First-principles data

BaYZn2Ge2 (P-3m1), on the lattice of BaCaZn2Ge2
functional: PBEsol
ρ(300 K): 85.8 μΩ cm

TaMoInC (P-6m2)
functional: PBEsol
ρ(300 K): 31.7 μΩ cm

MnP-type WP (Pnma), under uniaxial strain of -1% in the [100] direction
functional: PBEsol
ρ(300 K): 35.4 μΩ cm
experiment: unstrained WP (orthorhombic MnP-type (B31), Pnma): resistivity = 40 μΩ cm (single crystal, 295 K, four-probe resistivity)

Ti2Si (P4/nmm)
functional: r2SCAN
ρ(300 K): 45.5 μΩ cm

Ca3ZnAg2 (P4/mmm)
functional: PBEsol
ρ(300 K): 16.5 μΩ cm

TiWP (Pmmn)
functional: PBEsol
ρ(300 K): 50.7 μΩ cm

TaOs₃ (Pm3̄m)
functional: r2SCAN
ρ(300 K): 17.0 μΩ cm

Mg₂Sc₂Pt₃ (R3̄m)
functional: PBEsol
ρ(300 K): 15.1 μΩ cm

Ni2Ge (P-62m)
functional: r2SCAN
ρ(300 K): 16.9 μΩ cm

CaLi₂ (Fd3̄m)
functional: PBEsol
ρ(300 K): 10.0 μΩ cm

Ca₂AgGa (Fm3̄m)
functional: r2SCAN
ρ(300 K): 18.5 μΩ cm

rutile OsO₂, +3.6% shear, axes [110] and [001]
functional: PBEsol
ρ(300 K): 32.2 μΩ cm
experiment: unstrained OsO2 (P42/mnm): resistivity = 30.7 μΩ cm (295 K)

Au₂Ga₂Sn (P3̄m1)
functional: PBEsol
ρ(300 K): 19.0 μΩ cm

LaRuCuB₂ (I4̄m2)
functional: r2SCAN
ρ(300 K): 26.8 μΩ cm

MgRuCuSn (F-43m)
functional: PBEsol
ρ(300 K): 17.2 μΩ cm

Nb₃Ru₄Cu (I4/mmm)
functional: r2SCAN
ρ(300 K): 29.9 μΩ cm

NbZnIn₂ (P4/mmm)
functional: r2SCAN
ρ(300 K): 39.9 μΩ cm

BaSrTiNbO6 (F-43m)
functional: r2SCAN
ρ(300 K): 16.7 μΩ cm

Ir₃InAl₂ (P4/mmm)
functional: PBEsol
ρ(300 K): 5.2 μΩ cm

Mg₂NbRh₄In (P4/mmm)
functional: PBEsol
ρ(300 K): 13.3 μΩ cm

CaYPt₂ (Amm2)
functional: r2SCAN
ρ(300 K): 13.5 μΩ cm

VNbCN (R3̄m)
functional: PBEsol
ρ(300 K): 45.4 μΩ cm

RhPt (Pmmn)
functional: r2SCAN
ρ(300 K): 10.4 μΩ cm

InCuSn (F4̄3m)
functional: r2SCAN
ρ(300 K): 8.0 μΩ cm